NaRhSeS in R3m / HSE06 / calculated band gap 1.86 eV
BaIn2SiSe2S4 in Fdd2 / HSE06+D3 / calculated band gap 3.48 eV
CdBeTe2 in P41212 / HSE06 / calculated band gap 2.45 eV
Cu3SbTe4 in Pmn21 / r2SCAN / calculated band gap 0.00 eV
W24AsN47 in P1 / r²SCANh / calculated band gap 0.90 eV
Al2SiSe in P-4m2 / r²SCAN+rVV10 / calculated band gap 0.73 eV
Ca9In2O12 in P-1 / HSE06 / calculated band gap 4.74 eV
Ca6Cu5AuBiP5 in P-62m / r²SCANh / calculated band gap 0.44 eV
PbSm2ZrO7 in P2/c / HSE06 (remark: 4f levels left out) / calculated band gap 3.42 eV
SrErPt4 in F-43m / r2SCAN (remark: 4f levels left out) / calculated band gap 0.00 eV
Na2Si2O5 in P21/c / HSE06 / calculated band gap 6.38 eV
Ta3Pt2 in I4/mmm / r2SCAN / calculated band gap 0.00 eV
ZnZrSe2S in P-3m1 / HSE06 / calculated band gap 1.30 eV
BaCd4Al12Se9S12 in Fmm2 / G0W0 with spin-orbit coupling / calculated band gap 3.20 eV
NbAs2 in C2/m / r2SCAN / calculated band gap 0.00 eV [measured: band gap = 0 eV (a metal, no gap)]
Ba4AgMo5O20 in P-1 / r²SCANh / calculated band gap 1.81 eV